DFT results

formula, symmetry, system, method, result, measured
ScOsGe, P-62m, -, "Meep, on r2SCAN", wire grid polarizer contrast ratio at 365 nm 45.6 dB; WGP transmittance at 365 nm 61 %, -
rhombohedral Li3Ni3TaO7 (lithium nickel tantalum oxide), "R3, No. 146", temperature: 300, Boltzmann equation in r2SCAN+U, "mean phonon Γ/ω (r2SCAN+U, 300 K) 2.3 %", -
r-BN, R3m, (11-26) surface, r2SCAN+rVV10, surface formation energy 3.3 J/m^2, -
orthorhombic SrZrSeS2, "Pnma, No. 62", -, r2SCANh, atomic volume 25 Å³ per atom, -
tetragonal Nb5VBi intermetallic, "P4/nmm, No. 129", -, DFT (r2SCAN), maximum on-site magnetic moment 0.73 μB; saturation magnetization 0.00 T; abs(P(EF)) 0.00 %; min(E_non-FM) − EFM -8 meV per magnetic atom, -
monoclinic Cu2Si2As3P, "P2_1/m, No. 11", -, DFT (r2SCAN), atomic volume 20 Å³ per atom, -
orthorhombic MnPdO4 (manganese palladium oxide), "P2_12_12, No. 18", -, r2SCAN+U, crystallographic density Dx 6.37 g/cc, -
monoclinic TiO2 (titanium oxide), "C2/m, No. 12", -, "HSE06, on the structure from B3LYP", ion-clamped dielectric constant from the HSE06 hybrid functional 3.92, "TiO2 (rutile, P42/mnm): electronic permittivity 7.37 (weighted mean over directions)"
tetragonal La2MoO6 (lanthanum molybdenum oxide), "I4_1/acd, No. 142", -, hybrid DFT (HSE06), calculated E_gap 4.3 eV, "optical gap 3.65 eV (at an unstated temperature, by reflection spectroscopy, on a powder)"
Cs2I4O11, P21, -, hybrid DFT (HSE06), calculated minimum direct band gap 4.52 eV; calculated SOC-corrected band gap 4.41 eV; crystallographic density Dx 4.63 g/cc; formation energy with respect to competing phases 8 meV atom⁻¹, -
tetragonal Sr2CaLaIr intermetallic, "P4/mmm, No. 123", -, DFT (r2SCAN), magnetic moment 0.0 μB/atom, -
tetragonal CdSb2 (cadmium antimonide), "I4_122, No. 98", "temperature: 600, bands: hse06, carriers: holes, doping: 19", perturbation theory (r2SCAN), optical dielectric constant (AMSET input) 18.6, -
orthorhombic MgHfNbN3 (magnesium hafnium niobium nitride), "Imm2, No. 44", -, DFT-PBEsol, magnetic moment 0.0 μB/atom, -
monoclinic Al4As2S3, "Cc, No. 9", -, an optimally tuned hybrid (PBE-based), short-range HFX fraction αSR (tuned) 38.0 %; mean-square spread of the Wannier orbital chosen for optimal tuning 1.98 Å², -
monoclinic Ti10CuGa2Sb5 (titanium copper gallium antimonide), "Cm, No. 8", (101)-oriented surface, r2SCAN+rVV10, surface formation energy 1.7 J/m^2, -
monoclinic BiFeO3 (bismuth iron oxide), "Cc, No. 9", -, hybrid DFT (HSE06), atomic volume 14 Å³ per atom, "BiFeO3 (R3c): volume 12.40 Å³/atom (10 K, diffraction)"